Calculated properties

[MACE-MPA-0 (machine-learned potential)] C54 titanium disilicide, under biaxial strain of -1% in the (010) plane: atomic volume = 13.8 Å^3/atom; vs expt.: unstrained TiSi2 (Fddd): volume = 14.14 Å³/atom (diffraction)
[GGA-PBEsol] InAl2GaBAs5 [Cm], under biaxial strain of +2% in the (001) plane: atomic volume = 22.1 Å^3/atom
[r²SCAN] Ca2Mg3InZn4 [C222]: atomic volume = 22.2 Å^3/atom
[GGA-PBEsol] D019 Zr3Al: atomic volume = 20.4 Å^3/atom; vs expt.: Zr3Al (Pm-3m): volume = 21.18 Å³/atom (diffraction)
[GGA-PBEsol] HfTaN2 [P-3m1]: atomic volume = 11.2 Å^3/atom
[optPBE-vdW] Ba2HFI2 [P-4m2], +1.6% axial strain in the [110] direction: atomic volume = 29.7 Å^3/atom
[LDA] Ge2TiF8 [C2/m] (remark: doubtful: it relaxed to a cell whose proportions differ from the given one's by over 8%): atomic volume = 13.1 Å^3/atom
[PET-OMat-S (machine-learned potential)] AgSnSb [F-43m]: atomic volume = 26.9 Å^3/atom
[HSEsol] Zn2AlPN4 [I-4]: atomic volume = 10.2 Å^3/atom
[GGA-PBEsol] Rh4Sn3Pb5 [P-43m], -1.2% axial strain in the [110] direction: atomic volume = 22.7 Å^3/atom
[HSE06] In4N2S2Se [C2/m]: atomic volume = 20.1 Å^3/atom
[GGA-PBEsol] KHI2 [I4/mcm], under biaxial strain of +1.5% in the (001) plane: atomic volume = 34.2 Å^3/atom
[GGA-PBEsol] Ag2CdGeS2Se2 [Fmm2]: atomic volume = 23.9 Å^3/atom
[r²SCAN+D3(BJ)] sodium zinc antimonide [F-43m]: atomic volume = 24.1 Å^3/atom; vs expt.: NaZnSb (P4/nmm): volume = 24.61 Å³/atom (diffraction)
[PET-MAD-S 1.6 (machine-learned potential)] InGaAsSb [R3m]: atomic volume = 28.7 Å^3/atom
[LDA] MgZn3Se2Te2 [P3m1], under biaxial strain of -2.4% in the (0001) plane: atomic volume = 24.5 Å^3/atom
[r²SCAN] Ni2In3 [P-3m1], +1.6% axial strain in the [11-20] direction: atomic volume = 17.7 Å^3/atom; vs expt.: unstrained Ni2In3 (P-3m1): volume = 17.65 Å³/atom (diffraction)
[HSE06] AlSb [F-43m]: atomic volume = 29.4 Å^3/atom; vs expt.: volume = 28.86 Å³/atom (diffraction)
[GGA-PBEsol] LiCuGa2SeS3 [P1]: atomic volume = 19.6 Å^3/atom
[MACE-MPA-0 (machine-learned potential)] Zr4In3 [P6/mmm]: atomic volume = 22.3 Å^3/atom
[PET-OMat-S (machine-learned potential)] Sr2HfSe4 [Pbam]: atomic volume = 28.8 Å^3/atom
[r²SCAN-L] GaBNP [P3m1], at a pressure of 4 GPa: atomic volume = 11.6 Å^3/atom
[optB88-vdW] potassium niobate [R-3]: atomic volume = 15.2 Å^3/atom; vs expt.: KNbO3 (P4mm): volume = 12.98 Å³/atom (diffraction)
[optB86b-vdW] NbTaW4 [Cmmm]: atomic volume = 16.5 Å^3/atom